Computed values

## CdI2-type stannic selenide, +2.25% uniaxial strain along [11-20], other dimensions held
PET-OMat-S+D3(BJ) (machine-learned potential) results
remark: without LO-TO splitting
top optical phonon: 239 cm-1

## Si (C2/m), +1.2% uniaxial strain along [100]
GGA-PBEsol results
remark: without LO-TO splitting
top optical phonon: 530 cm-1
measured: unstrained Si (diamond cubic, Fd-3m): highest zone-centre phonon 520 cm⁻¹ (single crystal, micro-Raman)

## W3ReS2Se6 (Pm)
GFN1-xTB (tight binding) results
remark: without LO-TO splitting
top optical phonon: 412 cm-1

## SiIn (Fm-3m, No. 225)
r²SCAN results
remark: without LO-TO splitting
top optical phonon: 206 cm-1

## WTeO6 (P4/mmm, No. 123)
MACE-MPA-0 (machine-learned potential) results
remark: without LO-TO splitting
top optical phonon: 797 cm-1

## Cd5Se4Te (I-4m2)
PET-MAD-S 1.6 (machine-learned potential) results
remark: without LO-TO splitting
top optical phonon: 190 cm-1

## CuAu-ordered GaAlN2
LDA results
remark: without LO-TO splitting
top optical phonon: 706 cm-1

## In5P2As2Sb (R3m, No. 160)
GFN1-xTB (tight binding) results
remark: without LO-TO splitting
top optical phonon: 336 cm-1

## GeSn2N4 (I-42d, No. 122), at 16 GPa
r2SCAN+rVV10 results
remark: without LO-TO splitting
top optical phonon: 816 cm-1

## Ta5VN6 (P-62m)
SevenNet-l3i5 (machine-learned potential) results
remark: without LO-TO splitting
top optical phonon: 661 cm-1

## RhCo (Pm, No. 6)
PET-OMat-S (machine-learned potential) results
remark: without LO-TO splitting
top optical phonon: 256 cm-1

## CoCl2, sheet
r²SCAN results
remark: without LO-TO splitting
top optical phonon: 266 cm-1

## Hf2ZrV2O10 (R3m, No. 160)
PET-OMat-S (machine-learned potential) results
remark: without LO-TO splitting
top optical phonon: 623 cm-1

## Zn2SeTe (R3m, No. 160)
MACE-MPA-0 (machine-learned potential) results
remark: without LO-TO splitting
top optical phonon: 192 cm-1

## AgNiAl (R3m, No. 160)
EAM (force field) results
remark: doubtful: it relaxed to a cell whose proportions differ from the given one's by over 8%; without LO-TO splitting
top optical phonon: 262 cm-1

## TiRuIrAl (P4mm, No. 99), at 6 GPa
PET-OMat-S+D3(BJ) (machine-learned potential) results
remark: without LO-TO splitting
top optical phonon: 433 cm-1

## hexagonal cadmium(II) selenide
PET-MAD-S 1.6+D3(BJ) (machine-learned potential) results
remark: without LO-TO splitting
top optical phonon: 189 cm-1

## Mg5S4Te (I-4m2, No. 119)
PET-MAD-S 1.6 (machine-learned potential) results
remark: without LO-TO splitting
top optical phonon: 395 cm-1

## CoFeNi (P3m1, No. 156)
MACE-MPA-0 (machine-learned potential) results
remark: without LO-TO splitting
top optical phonon: 222 cm-1

## NiCu2 (Fm-3m, No. 225)
GGA-PBE results
remark: without LO-TO splitting
top optical phonon: 255 cm-1

## Ge5SnN8 (I-4, No. 82)
PET-OMat-S (machine-learned potential) results
remark: without LO-TO splitting
top optical phonon: 808 cm-1

## Cd2AsCl (P3m1, No. 156)
GGA-PBE results
remark: without LO-TO splitting
top optical phonon: 199 cm-1

## ScGaAl2N4 (Cm, No. 8)
MACE-MPA-0 (machine-learned potential) results
remark: without LO-TO splitting
top optical phonon: 683 cm-1

## breithauptite (nickel monoantimonide) (P63/mmc, No. 194), +1% biaxial strain in the (0001) plane
PET-MAD-S 1.6 (machine-learned potential) results
remark: without LO-TO splitting
top optical phonon: 263 cm-1

## In3PAsSb (P3m1, No. 156)
GGA-PBEsol results
remark: without LO-TO splitting
top optical phonon: 300 cm-1

## YAlGa2N4 (I-4, No. 82)
PET-OMat-S+D3(BJ) (machine-learned potential) results
remark: without LO-TO splitting
top optical phonon: 640 cm-1

## sulvanite-type Cu3TaSe4 (P-43m), +1.6% uniaxial strain along [111]
r²SCAN results
remark: without LO-TO splitting
top optical phonon: 279 cm-1

## AsNbO4 (P-4m2, No. 115)
MACE-MPA-0 (machine-learned potential) results
remark: without LO-TO splitting
top optical phonon: 510 cm-1

## SnSSe (P2/m), +3% uniaxial strain along [001]
PBE+D3 results
remark: without LO-TO splitting
top optical phonon: 290 cm-1

## HfZrNb2O8 (Pm)
MACE-MPA-0 (machine-learned potential) results
remark: without LO-TO splitting
top optical phonon: 702 cm-1

## Ge3Si (P-6m2, No. 187), -1% uniaxial strain along [0001]
GFN1-xTB (tight binding) results
remark: without LO-TO splitting
top optical phonon: 379 cm-1

## MnFe2 (P-3m1, No. 164), -1.5% biaxial strain in the (0001) plane
GGA-PBE results
remark: without LO-TO splitting
top optical phonon: 285 cm-1